Calculated properties

With DD-r²SCANH with spin-orbit coupling, we obtain for rhombohedral Ca1 O2 Sr1 (R-3m, rhombohedral) a calculated band gap E_g of 6.3 eV.
With DFT-HSE06, we obtain for rhombohedral Lu1 S2 Tl1 (R-3m, rhombohedral) a calculated band gap E_g of 1.7 eV.
With GW (G₀W₀@r²SCAN), we obtain for rhombohedral Mg2 Se5 Zn3 (R3m, rhombohedral) (start: r²SCAN) a calculated band gap E_g of 3.0 eV.
Calculations on Ca2CdUO6 (P21/c) with DFT-r2SCAN yield a calculated band gap E_g of 2.1 eV.
Calculations on rhombohedral Fe2 Li1 Nb1 O6 (R-3, rhombohedral) with r²SCAN+U yield a calculated band gap E_g of 2.8 eV.
With DFT-HSE06, we obtain for tetragonal Au1 K1 Po2 (P4/mbm, tetragonal) a calculated band gap E_g of 0.7 eV.
Calculations on orthorhombic Au1 Cl6 Cs2 (Cmmm, orthorhombic) with rev-vdW-DF2 yield a calculated band gap E_g of 0.0 eV.
Calculations on tetragonal Be1 Li2 P2 Zn1 (P4/nmm, tetragonal) with DFT-HSE06 yield a calculated band gap E_g of 1.5 eV.
Calculations on rhombohedral La2 O15 Si6 (R-3c, rhombohedral) with DFT-HSE06 yield a calculated band gap E_g of 6.8 eV.
Calculations on tetragonal CsPb2Cl5 (I4/mcm) with DFT-HSE06 yield a calculated band gap E_g of 4.8 eV. When it is measured, the optical gap is 4.27 eV (from a direct Tauc plot, at an unstated temperature, by optical absorption, on a thin single-crystal plate).
Calculations on ferroelectric LiTaO3 (R3c, rhombohedral) with DFT-HSE06 yield a calculated band gap E_g of 5.4 eV. Experiment gives it a band gap of 4.7 eV.
Calculations on rhombohedral As1 Ba1 Na4 P1 (R3m, rhombohedral) with DFT-HSE06 yield a calculated band gap E_g of 1.4 eV.
With G0W0 with spin-orbit coupling, we obtain for orthorhombic Au1 Rb1 Te1 (Cmcm, orthorhombic) a calculated band gap E_g of 3.1 eV.
Calculations on tetragonal Ag2 S4 Sn1 Zn1 (I-4, tetragonal) with DFT-HSE06 yield a calculated band gap E_g of 1.6 eV.
Calculations on rhombohedral In2 S5 Zn2 (R3m, rhombohedral) with DFT-HSE06 yield a calculated band gap E_g of 0.9 eV. As measured, it has a band gap of 2.5 eV (IIIa, 300 K, direct, E perpendicular to c, reflection).
Calculations on cubic Al1 F6 H8 N2 Na1 (Fm-3m, cubic) with DFT-HSE06 yield a calculated band gap E_g of 9.1 eV.
Calculations on Zn2(TeO3)Cl2 (Pccn) with DFT-HSE06 yield a calculated band gap E_g of 5.1 eV.
Calculations on monoclinic F9 Rb1 Ti2 (C2/c, monoclinic) with DFT-HSE06 yield a calculated band gap E_g of 7.0 eV.
Calculations on L10 CoNi (P4/mmm) with DFT-r2SCAN yield a calculated band gap E_g of 0.0 eV.
With DFT-r2SCAN, we obtain for BaPb2O3 (R-3m) a calculated band gap E_g of 1.9 eV.
Calculations on rhombohedral Ga1 O6 Rh1 Zn3 (R3m, rhombohedral) with DFT-HSE06 yield a calculated band gap E_g of 2.3 eV.
Calculations on tetragonal Ir3 Lu2 Sc1 (P4/mmm, tetragonal) with DFT-r2SCAN yield a calculated band gap E_g of 0.0 eV.
With DFT-HSE06, we obtain for tetragonal Ga1 In1 Li2 O4 (I-4, tetragonal) a calculated band gap E_g of 3.9 eV.
With DFT-HSE06, we obtain for K2ZnSnSe4 (I-4) a calculated band gap E_g of 2.3 eV.
With HSE06+D3, we obtain for rhombohedral Hg1 I1 (R3m, rhombohedral) a calculated band gap E_g of 1.7 eV. In the lab, Hg1 I1 (I4/mmm) shows a band gap of 2.37 eV (at 300 K, by optical absorption, on a single crystal).
Calculations on RbAlSn (P4/nmm) with DFT-r2SCAN yield a calculated band gap E_g of 0.0 eV.
With DFT-HSE06, we obtain for monoclinic Au2 Bi2 Cu1 K3 (C2/m, monoclinic) a calculated band gap E_g of 1.3 eV.
With DFT-HSE06, we obtain for rhombohedral K2 Mo1 O6 Ti1 (R3m, rhombohedral) a calculated band gap E_g of 3.2 eV.
With GW (G₀W₀@r²SCAN), we obtain for orthorhombic Hf1 O4 Pt1 (Cmmm, orthorhombic) a calculated band gap E_g of 2.3 eV.
With DFT-r2SCAN, we obtain for hexagonal Ca2 Cu2 K3 (P-6m2, hexagonal) a calculated band gap E_g of 0.0 eV.
With DFT-HSE06, we obtain for BaZnInP2 (R-3m) a calculated band gap E_g of 1.1 eV.
Calculations on orthorhombic C2 Hf1 N4 (Pnnm, orthorhombic) with DFT-HSE06 yield a calculated band gap E_g of 3.5 eV.